Relaxed structures from a DFT study of interstitial Ru in CdTe (F-43m)

They can include metastable forms and reference structures, such as a clean host or a free molecule. Learned potentials proposed many of the starting structures, and made any amorphous part.

A periodic cell (Cd27RuTe27, charge -1, net moment 1 μB), relaxed in HSE06:
55
Lattice="9.7754 0 -9.7754 0 9.7754 -9.7754 9.7754 9.7754 0" pbc="T T T"
Te 11.477 11.361 -17.964
Te 14.794 14.574 -18.026
Te 17.965 17.893 -17.953
Cd 9.807 12.965 -16.375
Cd 16.319 19.489 -16.292
Cd 15.19 13.93 -15.241
Te 17.996 14.527 -14.839
Te 11.332 14.762 -14.814
Te 11.436 8.073 -14.716
Te 8.194 11.355 -14.697
Te 14.581 11.244 -14.556
Te 14.636 17.895 -14.636
Ru 13.6 15.403 -13.665
Cd 16.479 16.213 -13.194
Cd 9.838 9.725 -13.074
Cd 6.581 13.024 -13.05
Cd 12.961 12.942 -12.899
Te 11.436 4.834 -11.458
Te 8.178 8.121 -11.466
Te 17.961 11.356 -11.474
Te 14.718 8.07 -11.435
Te 4.973 11.371 -11.419
Te 8.252 14.614 -11.441
Te 11.44 17.933 -11.437
Te 11.362 11.325 -11.337
Te 14.819 14.812 -11.343
Cd 9.807 6.5 -9.84
Cd 3.297 6.571 -9.782
Cd 13.08 9.701 -9.813
Cd 3.32 13.023 -9.826
Cd 16.32 12.952 -9.842
Cd 6.615 16.245 -9.835
Cd 6.704 9.832 -9.743
Cd 9.696 12.912 -9.672
Te 8.174 4.83 -8.217
Te 4.973 8.15 -8.186
Te 11.428 8.109 -8.193
Te 14.699 11.335 -8.179
Te 11.462 14.616 -8.236
Te 8.003 11.533 -7.991
Cd 13.155 6.462 -6.697
Cd 9.747 9.831 -6.686
Cd 6.568 6.49 -6.565
Cd 3.315 9.717 -6.55
Cd 13.067 13.015 -6.567
Cd 9.838 16.235 -6.598
Te 8.205 8.127 -4.968
Te 11.43 11.36 -4.966
Te 4.943 4.838 -4.936
Cd 3.289 0.065 -3.269
Cd 3.305 6.474 -3.302
Cd 9.807 6.546 -3.289
Cd 6.576 9.693 -3.311
Cd 9.812 13.012 -3.336
Cd 0.03 0.007 -0.024

A periodic cell (Cd27RuTe27, charge +4), relaxed in HSE06:
55
Lattice="9.7754 0 -9.7754 0 9.7754 -9.7754 9.7754 9.7754 0" pbc="T T T"
Te 11.478 11.364 -17.889
Te 14.67 14.651 -17.888
Te 17.929 17.812 -17.902
Cd 16.289 13.05 -16.254
Cd 13.045 9.715 -16.201
Te 14.688 11.379 -14.667
Te 11.421 8.095 -14.629
Te 8.153 11.356 -14.558
Te 17.948 14.62 -14.649
Te 11.515 14.773 -14.537
Te 14.625 17.859 -14.543
Ru 12.689 16.693 -13.361
Cd 9.822 3.296 -13.007
Cd 6.788 6.547 -12.995
Cd 9.85 9.708 -12.998
Cd 16.212 9.705 -13.023
Cd 13.028 12.808 -13.011
Cd 6.503 13.059 -12.991
Te 14.151 15.193 -11.899
Te 17.898 11.375 -11.482
Te 11.423 4.859 -11.379
Te 14.652 8.08 -11.401
Te 11.383 11.37 -11.352
Te 8.166 14.643 -11.382
Te 11.499 17.857 -11.43
Te 8.195 8.183 -11.313
Te 4.923 11.413 -11.336
Cd 13.044 3.292 -9.761
Cd 9.842 6.502 -9.8
Cd 13.036 9.701 -9.831
Cd 9.791 13.04 -9.754
Cd 6.545 9.799 -9.721
Cd 9.555 0.199 -9.567
Cd 6.821 2.947 -9.451
Cd 3.273 6.55 -9.492
Te 11.337 8.206 -8.162
Te 8.15 4.957 -8.117
Te 4.951 8.181 -8.075
Te 14.573 11.371 -8.144
Te 8.12 11.47 -8.146
Te 11.402 14.616 -8.105
Cd 6.712 0.19 -6.715
Cd 9.546 3.021 -6.714
Cd 13.021 6.598 -6.736
Cd 9.716 9.844 -6.553
Cd 3.264 3.291 -6.452
Cd 0.055 6.476 -6.45
Cd 6.46 6.495 -6.429
Te 8.104 8.201 -4.941
Te 11.348 11.425 -4.923
Te 4.889 4.851 -4.844
Cd 3.245 0.283 -3.252
Cd 9.535 6.593 -3.261
Cd 3.254 6.476 -3.243
Cd 6.486 6.482 -0.021

A periodic cell (Cd27RuTe27, charge -2), relaxed in HSE06:
55
Lattice="9.7754 0 -9.7754 0 9.7754 -9.7754 9.7754 9.7754 0" pbc="T T T"
Te 11.487 11.36 -17.97
Te 14.804 14.586 -18.009
Te 17.969 17.891 -17.965
Cd 9.846 13.002 -16.369
Cd 13.196 16.216 -16.335
Cd 16.314 19.502 -16.313
Cd 15.172 13.904 -15.191
Te 18.022 14.521 -14.879
Te 11.341 14.727 -14.761
Te 11.435 8.081 -14.716
Te 8.207 11.366 -14.719
Te 14.631 18.001 -14.644
Te 14.564 11.21 -14.523
Ru 13.64 15.382 -13.637
Cd 16.385 16.209 -13.317
Cd 9.809 9.72 -13.066
Cd 6.595 13.013 -13.059
Cd 12.95 12.98 -12.844
Te 8.139 8.076 -11.519
Te 17.959 11.359 -11.486
Te 11.431 4.846 -11.447
Te 14.718 8.073 -11.428
Te 4.978 11.39 -11.404
Te 8.256 14.614 -11.445
Te 11.437 17.937 -11.44
Te 11.354 11.297 -11.328
Te 14.83 14.88 -11.337
Cd 16.268 12.975 -9.905
Cd 9.782 6.525 -9.83
Cd 3.3 6.572 -9.783
Cd 13.054 9.675 -9.783
Cd 6.72 9.802 -9.772
Cd 3.333 13.055 -9.805
Cd 6.605 16.229 -9.838
Cd 9.696 12.902 -9.678
Te 8.167 4.804 -8.24
Te 4.979 8.15 -8.184
Te 14.693 11.347 -8.204
Te 11.466 14.61 -8.243
Te 11.45 8.055 -8.147
Te 8.006 11.506 -8.004
Cd 9.764 9.814 -6.698
Cd 6.585 6.473 -6.586
Cd 13.068 13.007 -6.568
Cd 9.855 16.236 -6.603
Cd 3.333 9.72 -6.546
Te 8.211 8.115 -4.977
Te 11.418 11.371 -4.962
Te 4.943 4.841 -4.934
Cd 3.302 6.48 -3.296
Cd 9.827 6.534 -3.311
Cd 6.583 9.68 -3.326
Cd 9.804 13.041 -3.34
Cd 3.282 0.094 -3.249
Cd 0.029 0.013 -0.031

A periodic cell (Cd27RuTe27, charge +2, net moment 2 μB), relaxed in HSE06 with forces of up to 0.12 eV/Å left:
55
Lattice="9.7754 0 -9.7754 0 9.7754 -9.7754 9.7754 9.7754 0" pbc="T T T"
Te 14.697 14.653 -17.98
Te 11.401 11.417 -17.916
Te 17.921 17.83 -17.925
Cd 16.307 13.076 -16.306
Te 11.459 8.161 -14.688
Te 14.698 11.425 -14.694
Te 11.426 14.695 -14.735
Te 17.984 14.653 -14.707
Te 8.146 11.377 -14.575
Te 14.135 17.356 -14.133
Cd 13.075 12.968 -13.054
Cd 9.8 3.28 -13.029
Cd 6.746 6.514 -13.015
Cd 9.87 9.745 -13.027
Ru 12.629 15.884 -12.619
Te 14.683 8.16 -11.46
Te 11.43 4.892 -11.434
Te 8.213 8.181 -11.376
Te 4.914 11.434 -11.387
Te 11.417 11.432 -11.412
Te 17.92 11.414 -11.409
Te 8.166 14.651 -11.421
Te 14.746 14.701 -11.416
Te 11.408 17.976 -11.407
Cd 13.028 9.741 -9.861
Cd 13.021 3.282 -9.793
Cd 9.804 6.481 -9.8
Cd 6.546 9.805 -9.786
Cd 9.764 13.03 -9.769
Cd 9.679 0.061 -9.677
Cd 6.54 3.178 -9.682
Cd 3.289 6.559 -9.668
Te 11.374 8.178 -8.208
Te 11.419 14.648 -8.175
Te 8.147 4.883 -8.148
Te 4.926 8.19 -8.146
Te 8.144 11.421 -8.149
Te 14.584 11.37 -8.146
Cd 6.828 0.292 -6.816
Cd 13.014 6.515 -6.736
Cd 9.685 3.189 -6.528
Cd 3.259 3.318 -6.487
Cd 0.097 6.519 -6.499
Cd 6.53 6.55 -6.532
Cd 3.286 9.815 -6.53
Cd 9.777 9.804 -6.545
Te 4.91 4.915 -4.916
Te 8.146 8.182 -4.925
Te 11.387 11.433 -4.925
Cd 6.476 3.321 -3.255
Cd 3.28 6.528 -3.279
Cd 9.676 6.557 -3.284
Cd 6.534 9.807 -3.285
Cd 3.235 0.177 -3.239
Cd 6.492 6.517 -0.092

A periodic cell (Cd27RuTe27, charge +4), relaxed in DD-RSH-CAM with forces of up to 0.12 eV/Å left:
55
Lattice="9.7754 0 -9.7754 0 9.7754 -9.7754 9.7754 9.7754 0" pbc="T T T"
Te 11.476 11.365 -17.888
Te 14.673 14.647 -17.89
Te 17.929 17.813 -17.902
Cd 16.289 13.049 -16.252
Cd 13.043 9.716 -16.202
Te 14.686 11.381 -14.668
Te 11.42 8.095 -14.629
Te 8.153 11.357 -14.56
Te 17.946 14.622 -14.65
Te 11.513 14.794 -14.539
Te 14.605 17.859 -14.544
Ru 12.733 16.651 -13.317
Cd 9.82 3.295 -13.005
Cd 6.789 6.553 -12.999
Cd 9.849 9.709 -13
Cd 16.21 9.707 -13.023
Cd 13.022 12.809 -13.017
Cd 6.505 13.056 -12.992
Te 14.186 15.157 -11.863
Te 17.896 11.377 -11.482
Te 11.497 17.857 -11.45
Te 11.423 4.858 -11.378
Te 14.652 8.079 -11.4
Te 11.382 11.372 -11.354
Te 8.165 14.639 -11.379
Te 8.194 8.186 -11.313
Te 4.928 11.416 -11.331
Cd 13.043 3.289 -9.759
Cd 9.839 6.499 -9.8
Cd 13.036 9.702 -9.833
Cd 9.793 13.039 -9.754
Cd 6.546 9.798 -9.719
Cd 9.565 0.188 -9.579
Cd 6.803 2.966 -9.47
Cd 3.269 6.556 -9.491
Te 11.332 8.211 -8.167
Te 8.15 4.957 -8.118
Te 4.951 8.184 -8.075
Te 14.573 11.372 -8.146
Te 8.119 11.474 -8.147
Te 11.401 14.617 -8.107
Cd 13.021 6.598 -6.751
Cd 6.7 0.18 -6.704
Cd 9.561 3.038 -6.698
Cd 9.713 9.846 -6.556
Cd 3.265 3.291 -6.454
Cd 0.053 6.477 -6.451
Cd 6.459 6.492 -6.431
Te 8.099 8.206 -4.946
Te 11.344 11.428 -4.927
Te 4.89 4.849 -4.843
Cd 3.247 0.299 -3.251
Cd 9.519 6.593 -3.262
Cd 3.253 6.474 -3.243
Cd 6.487 6.481 -0.02

A periodic cell (Cd27RuTe27, charge +3, net moment 1 μB), relaxed in DD-RSH-CAM:
55
Lattice="9.7754 0 -9.7754 0 9.7754 -9.7754 9.7754 9.7754 0" pbc="T T T"
Cd 13.045 13.044 -19.522
Te 11.442 11.396 -17.878
Te 14.681 14.639 -17.893
Te 17.929 17.865 -17.904
Cd 16.295 13.038 -16.253
Cd 9.81 6.504 -16.24
Cd 13.025 9.734 -16.23
Te 14.693 11.361 -14.671
Te 17.937 14.639 -14.653
Te 11.419 8.106 -14.626
Te 8.17 11.395 -14.599
Te 11.421 14.65 -14.633
Te 14.61 17.918 -14.56
Ru 12.684 16.605 -13.354
Cd 12.992 12.808 -13.054
Cd 9.814 3.306 -13.013
Cd 6.729 6.571 -13.023
Cd 9.818 9.732 -13.014
Cd 6.52 13.039 -12.994
Te 14.176 15.114 -11.871
Te 17.898 11.382 -11.486
Te 11.429 4.857 -11.374
Te 14.661 8.082 -11.389
Te 11.38 11.361 -11.35
Te 8.156 14.634 -11.366
Te 11.481 17.92 -11.425
Te 8.188 8.176 -11.332
Te 4.932 11.419 -11.331
Cd 9.834 6.506 -9.797
Cd 13.024 9.694 -9.815
Cd 6.507 16.267 -9.768
Cd 6.543 9.782 -9.722
Cd 9.794 13.036 -9.748
Cd 9.645 0.162 -9.645
Cd 6.789 2.972 -9.485
Cd 3.249 6.568 -9.542
Te 8.128 4.96 -8.142
Te 4.934 8.175 -8.079
Te 11.36 8.169 -8.137
Te 8.131 11.446 -8.138
Te 14.569 11.377 -8.145
Te 11.398 14.634 -8.107
Cd 13.062 6.567 -6.677
Cd 6.645 0.16 -6.634
Cd 9.675 3.213 -6.595
Cd 3.263 3.3 -6.456
Cd 9.722 9.813 -6.546
Cd 6.471 6.504 -6.436
Te 8.136 8.162 -4.912
Te 11.342 11.432 -4.929
Te 4.898 4.854 -4.838
Cd 6.456 9.693 -3.255
Cd 3.248 0.287 -3.247
Cd 3.258 6.482 -3.238
Cd 9.6 6.558 -3.212

A periodic cell (Cd27RuTe27, charge +2, net moment 4 μB), relaxed in DD-RSH-CAM:
55
Lattice="9.7754 0 -9.7754 0 9.7754 -9.7754 9.7754 9.7754 0" pbc="T T T"
Te 14.696 14.612 -18
Te 11.424 11.418 -17.889
Te 17.875 17.861 -17.897
Cd 13.023 9.751 -16.275
Te 11.406 8.117 -14.673
Te 14.688 11.386 -14.709
Te 17.936 14.616 -14.714
Te 11.459 14.704 -14.692
Te 14.585 17.826 -14.653
Te 8.122 11.368 -14.611
Cd 6.659 6.51 -13.083
Cd 13.042 12.91 -13.077
Cd 9.802 9.736 -13.036
Ru 12.968 16.283 -12.868
Te 11.401 4.861 -11.435
Te 8.151 8.133 -11.403
Te 14.651 8.119 -11.439
Te 4.895 11.385 -11.395
Te 11.395 11.394 -11.427
Te 17.883 11.403 -11.44
Te 8.157 14.639 -11.426
Te 14.675 14.647 -11.42
Te 11.372 17.945 -11.402
Cd 9.786 6.485 -9.821
Cd 6.53 9.767 -9.787
Cd 13.024 9.751 -9.84
Cd 9.769 13.016 -9.798
Cd 9.59 0.158 -9.591
Cd 6.579 3.156 -9.637
Cd 3.265 6.53 -9.648
Te 11.368 8.151 -8.213
Te 8.151 11.389 -8.182
Te 11.386 14.635 -8.172
Te 8.145 4.911 -8.132
Te 4.905 8.162 -8.139
Te 14.592 11.36 -8.134
Cd 13.048 6.508 -6.742
Cd 9.765 9.766 -6.563
Cd 6.525 13.023 -6.565
Cd 6.534 0.043 -6.54
Cd 9.681 3.197 -6.526
Cd 3.231 3.276 -6.509
Cd 0.03 6.505 -6.523
Cd 6.483 6.509 -6.497
Te 4.875 4.862 -4.899
Te 8.127 8.161 -4.927
Te 11.359 11.394 -4.928
Cd 3.262 0.14 -3.3
Cd 6.485 3.273 -3.251
Cd 3.254 6.495 -3.278
Cd 9.656 6.524 -3.302
Cd 6.488 9.751 -3.271
Cd 9.777 13.034 -3.267
Cd 6.515 6.511 -0.07
Cd 3.237 3.253 -0.04

A periodic cell (Cd27RuTe27, charge +1, net moment 3 μB), relaxed in DD-RSH-CAM:
55
Lattice="9.7754 0 -9.7754 0 9.7754 -9.7754 9.7754 9.7754 0" pbc="T T T"
Te 14.703 14.64 -17.979
Te 11.403 11.397 -17.901
Te 17.856 17.859 -17.857
Cd 16.215 19.477 -16.215
Te 11.397 14.653 -14.801
Te 11.425 8.14 -14.669
Te 14.689 11.409 -14.69
Te 17.974 14.642 -14.703
Te 8.081 11.328 -14.608
Te 14.55 17.8 -14.552
Cd 13.08 13.037 -13.078
Cd 9.776 3.262 -13.015
Cd 6.681 6.522 -13.038
Cd 9.835 9.783 -13.025
Ru 12.786 16.067 -12.788
Te 11.412 4.88 -11.416
Te 14.668 8.139 -11.429
Te 8.197 8.172 -11.383
Te 4.922 11.445 -11.384
Te 17.902 11.396 -11.404
Te 11.435 11.452 -11.437
Te 8.207 14.684 -11.438
Te 14.796 14.652 -11.394
Te 11.38 18.064 -11.376
Cd 13.012 3.263 -9.776
Cd 9.784 6.488 -9.782
Cd 3.296 6.578 -9.768
Cd 6.54 9.798 -9.782
Cd 13.029 9.784 -9.837
Cd 9.783 13.04 -9.781
Cd 9.627 0.054 -9.624
Cd 6.529 3.141 -9.641
Te 4.918 8.168 -8.152
Te 11.385 8.171 -8.201
Te 8.168 11.419 -8.164
Te 11.437 14.684 -8.207
Te 8.138 4.878 -8.136
Te 14.608 11.329 -8.084
Cd 13.044 6.522 -6.684
Cd 9.645 3.14 -6.522
Cd 3.252 3.314 -6.528
Cd 0.064 6.513 -6.534
Cd 6.519 6.529 -6.514
Cd 3.272 9.776 -6.512
Cd 9.791 9.796 -6.537
Cd 6.536 13.051 -6.534
Te 4.897 4.893 -4.897
Te 8.156 8.167 -4.917
Te 11.388 11.444 -4.921
Cd 3.257 0.157 -3.253
Cd 3.266 6.515 -3.267
Cd 9.774 6.579 -3.291
Cd 6.515 9.776 -3.271
Cd 6.529 3.314 -3.248
Cd 6.536 6.513 -0.065

A periodic cell (Cd27RuTe27, net moment 2 μB), relaxed in DD-RSH-CAM with forces of up to 0.16 eV/Å left:
55
Lattice="9.7754 0 -9.7754 0 9.7754 -9.7754 9.7754 9.7754 0" pbc="T T T"
Te 11.356 11.356 -17.967
Te 14.628 14.613 -17.962
Te 17.869 17.877 -17.98
Cd 16.256 13.062 -16.259
Cd 19.484 16.272 -16.333
Cd 13.089 16.239 -16.237
Te 11.36 8.112 -14.698
Te 8.122 11.362 -14.688
Te 14.623 11.351 -14.706
Te 11.36 14.617 -14.699
Te 17.877 14.704 -14.629
Te 14.712 17.887 -14.613
Ru 15.118 15.096 -14.211
Cd 9.882 9.88 -13.072
Cd 19.483 13.006 -13.067
Cd 13.068 13.065 -13.078
Cd 6.845 6.868 -12.716
Te 17.868 11.351 -11.456
Te 14.698 14.707 -11.456
Te 11.34 17.876 -11.457
Te 11.366 4.848 -11.438
Te 14.618 8.103 -11.44
Te 4.86 11.36 -11.43
Te 11.472 11.453 -11.393
Te 8.112 14.61 -11.437
Te 8.406 8.384 -11.147
Cd 13.042 9.759 -9.776
Cd 9.767 13.04 -9.786
Cd 16.256 13.011 -9.845
Cd 12.992 16.271 -9.848
Cd 9.884 6.465 -9.669
Cd 6.479 9.878 -9.674
Te 8.113 4.851 -8.187
Te 4.852 8.112 -8.195
Te 14.665 11.396 -8.154
Te 11.394 14.662 -8.159
Te 11.478 8.13 -8.075
Te 8.161 11.45 -8.085
Cd 9.724 3.218 -6.562
Cd 6.48 6.492 -6.564
Cd 3.21 9.727 -6.567
Cd 16.267 9.725 -6.547
Cd 9.776 9.756 -6.511
Cd 13.014 13.023 -6.537
Te 4.867 4.863 -4.91
Te 8.109 8.104 -4.937
Te 11.396 11.393 -4.888
Cd 6.484 3.22 -3.289
Cd 3.215 6.491 -3.293
Cd 9.722 6.471 -3.307
Cd 6.468 9.727 -3.307
Cd 12.999 9.722 -3.283
Cd 3.213 3.215 -0.048
Cd 6.469 6.469 -0.047
Cd 9.725 9.743 -0.046

A periodic cell (Cd27RuTe27, charge -1, net moment 1 μB), relaxed in DD-RSH-CAM:
55
Lattice="9.7754 0 -9.7754 0 9.7754 -9.7754 9.7754 9.7754 0" pbc="T T T"
Te 11.477 11.362 -17.964
Te 14.805 14.565 -18.034
Te 17.964 17.896 -17.952
Cd 9.803 12.964 -16.375
Cd 16.32 19.493 -16.293
Cd 15.195 13.93 -15.246
Te 18.003 14.518 -14.85
Te 11.327 14.749 -14.814
Te 11.436 8.073 -14.716
Te 8.194 11.355 -14.695
Te 14.582 11.244 -14.556
Te 14.641 17.898 -14.646
Ru 13.592 15.422 -13.652
Cd 16.483 16.208 -13.194
Cd 9.839 9.726 -13.075
Cd 6.581 13.023 -13.05
Cd 12.964 12.946 -12.903
Te 11.435 4.835 -11.458
Te 8.178 8.124 -11.465
Te 17.962 11.357 -11.474
Te 14.719 8.07 -11.435
Te 4.976 11.368 -11.417
Te 8.256 14.611 -11.441
Te 11.44 17.933 -11.438
Te 11.36 11.331 -11.335
Te 14.82 14.795 -11.335
Cd 9.806 6.5 -9.84
Cd 3.3 6.57 -9.78
Cd 13.08 9.702 -9.815
Cd 16.323 12.948 -9.835
Cd 3.32 13.021 -9.828
Cd 6.618 16.245 -9.837
Cd 6.709 9.837 -9.736
Cd 9.688 12.908 -9.664
Te 8.175 4.831 -8.217
Te 11.425 8.112 -8.193
Te 4.976 8.153 -8.187
Te 14.697 11.334 -8.178
Te 11.463 14.614 -8.24
Te 7.979 11.554 -7.968
Cd 13.154 6.456 -6.703
Cd 9.74 9.838 -6.69
Cd 6.569 6.49 -6.566
Cd 3.314 9.717 -6.551
Cd 13.066 13.014 -6.567
Cd 9.84 16.234 -6.601
Te 8.206 8.13 -4.971
Te 11.429 11.358 -4.968
Te 4.943 4.839 -4.936
Cd 3.291 0.065 -3.271
Cd 3.305 6.473 -3.302
Cd 9.805 6.544 -3.293
Cd 6.577 9.692 -3.31
Cd 9.813 13.011 -3.337
Cd 0.029 0.008 -0.022

A periodic cell (Cd27RuTe27, charge -2), relaxed in DD-RSH-CAM:
55
Lattice="9.7754 0 -9.7754 0 9.7754 -9.7754 9.7754 9.7754 0" pbc="T T T"
Te 11.487 11.362 -17.969
Te 14.817 14.575 -18.008
Te 17.967 17.893 -17.963
Cd 9.85 13.006 -16.367
Cd 13.197 16.209 -16.339
Cd 16.313 19.502 -16.311
Cd 15.159 13.916 -15.178
Te 18.021 14.509 -14.894
Te 11.355 14.717 -14.759
Te 11.434 8.081 -14.716
Te 8.208 11.367 -14.721
Te 14.633 17.99 -14.65
Te 14.569 11.208 -14.527
Ru 13.623 15.41 -13.619
Cd 16.387 16.202 -13.319
Cd 9.81 9.722 -13.066
Cd 6.596 13.012 -13.059
Cd 12.959 12.987 -12.852
Te 8.136 8.076 -11.52
Te 17.959 11.361 -11.487
Te 11.43 4.846 -11.446
Te 14.719 8.073 -11.427
Te 4.979 11.388 -11.402
Te 8.261 14.614 -11.447
Te 11.434 17.939 -11.438
Te 11.355 11.305 -11.329
Te 14.827 14.87 -11.346
Cd 16.266 12.976 -9.906
Cd 9.78 6.524 -9.83
Cd 3.303 6.57 -9.788
Cd 13.053 9.676 -9.784
Cd 6.724 9.806 -9.767
Cd 3.334 13.055 -9.804
Cd 6.607 16.227 -9.837
Cd 9.689 12.898 -9.672
Te 8.168 4.801 -8.241
Te 4.981 8.151 -8.187
Te 14.694 11.347 -8.204
Te 11.468 14.609 -8.248
Te 11.448 8.056 -8.145
Te 7.983 11.525 -7.983
Cd 9.758 9.82 -6.702
Cd 6.586 6.472 -6.587
Cd 13.068 13.006 -6.568
Cd 9.855 16.233 -6.604
Cd 3.333 9.72 -6.547
Te 8.215 8.115 -4.979
Te 11.418 11.368 -4.962
Te 4.944 4.841 -4.934
Cd 3.284 0.088 -3.25
Cd 3.301 6.48 -3.296
Cd 9.833 6.53 -3.315
Cd 6.585 9.678 -3.326
Cd 9.802 13.042 -3.342
Cd 0.027 0.015 -0.029

A periodic cell (Cd27RuTe27, charge +2, net moment 2 μB), relaxed in DD-RSH-CAM:
55
Lattice="9.7754 0 -9.7754 0 9.7754 -9.7754 9.7754 9.7754 0" pbc="T T T"
Te 14.697 14.645 -17.979
Te 11.406 11.413 -17.914
Te 17.908 17.814 -17.912
Te 11.454 8.158 -14.683
Te 14.707 11.421 -14.704
Te 17.979 14.648 -14.704
Te 11.396 14.666 -14.732
Te 8.131 11.367 -14.559
Te 14.248 17.473 -14.248
Cd 13.083 12.956 -13.066
Cd 9.795 3.276 -13.026
Cd 6.743 6.49 -12.991
Cd 9.867 9.744 -13.019
Ru 12.72 15.985 -12.712
Te 14.678 8.155 -11.457
Te 11.426 4.892 -11.432
Te 8.206 8.181 -11.371
Te 4.915 11.435 -11.384
Te 11.42 11.438 -11.416
Te 17.919 11.411 -11.412
Te 8.172 14.657 -11.425
Te 14.741 14.67 -11.389
Te 11.383 17.98 -11.382
Cd 13.022 9.74 -9.86
Cd 13.017 3.277 -9.792
Cd 9.798 6.481 -9.797
Cd 6.55 9.812 -9.787
Cd 9.774 13.039 -9.777
Cd 9.667 0.061 -9.664
Cd 6.545 3.163 -9.667
Cd 3.299 6.572 -9.656
Te 11.369 8.178 -8.204
Te 8.158 11.429 -8.161
Te 11.424 14.656 -8.178
Te 8.144 4.888 -8.143
Te 4.936 8.199 -8.142
Te 14.567 11.361 -8.132
Cd 6.786 0.253 -6.776
Cd 12.99 6.489 -6.736
Cd 9.669 3.169 -6.534
Cd 3.253 3.319 -6.486
Cd 0.093 6.511 -6.497
Cd 6.528 6.542 -6.528
Cd 3.282 9.808 -6.525
Cd 9.783 9.81 -6.549
Cd 6.541 13.072 -6.541
Te 4.907 4.911 -4.912
Te 8.144 8.192 -4.936
Te 11.386 11.433 -4.923
Cd 3.277 6.523 -3.279
Cd 9.663 6.57 -3.294
Cd 6.53 9.802 -3.28
Cd 3.219 0.181 -3.221
Cd 6.478 3.322 -3.249
Cd 6.491 6.509 -0.09

A periodic cell (Cd27RuTe27, charge +2, net moment 4 μB), relaxed in DD-RSH-CAM with forces of up to 0.15 eV/Å left:
55
Lattice="9.7754 0 -9.7754 0 9.7754 -9.7754 9.7754 9.7754 0" pbc="T T T"
Te 14.68 14.637 -17.963
Te 11.415 11.413 -17.897
Te 17.898 17.846 -17.903
Te 11.436 8.147 -14.673
Te 14.705 11.409 -14.705
Te 17.957 14.64 -14.684
Te 11.426 14.673 -14.666
Te 8.128 11.364 -14.591
Te 14.594 17.83 -14.601
Cd 9.794 3.273 -13.02
Cd 6.67 6.524 -13.04
Cd 9.825 9.739 -13.026
Cd 13.056 12.908 -13.05
Ru 12.939 16.252 -12.905
Te 11.42 4.888 -11.425
Te 14.671 8.144 -11.44
Te 8.177 8.151 -11.377
Te 4.897 11.41 -11.382
Te 11.403 11.396 -11.402
Te 17.903 11.406 -11.421
Te 8.143 14.644 -11.41
Te 14.675 14.662 -11.412
Te 11.38 17.939 -11.39
Cd 13.014 3.273 -9.793
Cd 9.793 6.485 -9.793
Cd 13.029 9.738 -9.824
Cd 6.555 9.81 -9.782
Cd 9.788 13.048 -9.787
Cd 9.628 0.107 -9.624
Cd 6.562 3.15 -9.65
Cd 3.276 6.546 -9.637
Te 11.376 8.15 -8.183
Te 8.165 11.428 -8.165
Te 8.144 4.89 -8.137
Te 4.931 8.187 -8.142
Te 14.596 11.361 -8.13
Te 11.408 14.645 -8.146
Cd 13.036 6.519 -6.671
Cd 6.617 0.096 -6.61
Cd 9.785 9.806 -6.556
Cd 9.663 3.165 -6.535
Cd 3.259 3.287 -6.486
Cd 0.054 6.518 -6.493
Cd 6.513 6.531 -6.513
Cd 3.275 9.783 -6.51
Cd 6.546 13.064 -6.549
Te 4.898 4.895 -4.901
Te 8.144 8.182 -4.933
Te 11.382 11.412 -4.904
Cd 3.263 0.132 -3.265
Cd 6.481 3.287 -3.255
Cd 3.272 6.519 -3.274
Cd 9.639 6.542 -3.274
Cd 6.513 9.778 -3.275
Cd 6.491 6.517 -0.054

A periodic cell (Cd27RuTe27, charge +4, net moment 4 μB), relaxed in DD-RSH-CAM with forces of up to 0.15 eV/Å left:
55
Lattice="9.7754 0 -9.7754 0 9.7754 -9.7754 9.7754 9.7754 0" pbc="T T T"
Cd 16.295 16.293 -19.523
Te 11.474 11.41 -17.872
Te 14.687 14.647 -17.892
Te 17.916 17.923 -17.905
Te 14.739 11.227 -14.75
Te 11.399 8.07 -14.663
Te 17.905 14.64 -14.696
Te 14.665 18.014 -14.664
Te 8.182 11.413 -14.553
Te 11.627 14.687 -14.43
Cd 6.639 6.535 -13.068
Cd 13.017 12.556 -13.082
Ru 12.96 16.588 -13.112
Cd 9.777 3.316 -13.044
Cd 9.787 9.658 -13.024
Te 14.306 14.752 -11.79
Te 17.89 11.396 -11.481
Te 11.402 4.86 -11.4
Te 8.117 8.113 -11.362
Te 14.662 8.065 -11.399
Te 8.179 14.678 -11.364
Te 11.431 18.036 -11.434
Te 11.342 11.254 -11.336
Te 4.951 11.48 -11.34
Cd 13.039 3.317 -9.758
Cd 9.803 6.5 -9.807
Cd 13.039 9.659 -9.784
Cd 6.542 9.81 -9.759
Cd 9.797 13.027 -9.791
Cd 3.257 6.546 -9.695
Cd 9.655 0.183 -9.64
Cd 6.738 3.013 -9.516
Te 4.933 8.124 -8.183
Te 8.155 11.425 -8.158
Te 11.389 14.673 -8.189
Te 8.164 4.918 -8.111
Te 11.356 8.12 -8.129
Te 14.565 11.384 -8.147
Cd 6.646 0.193 -6.604
Cd 9.683 3.152 -6.576
Cd 13.056 6.546 -6.641
Cd 3.232 3.348 -6.519
Cd 6.48 6.524 -6.477
Cd 3.245 9.65 -6.524
Cd 9.757 9.814 -6.545
Cd 6.509 13.01 -6.51
Cd 9.774 16.278 -6.526
Te 11.351 11.469 -4.95
Te 4.891 4.869 -4.884
Te 8.17 8.136 -4.931
Cd 3.3 0.352 -3.285
Cd 3.254 6.482 -3.258
Cd 6.531 3.348 -3.225
Cd 9.665 6.563 -3.231
Cd 6.509 9.656 -3.242
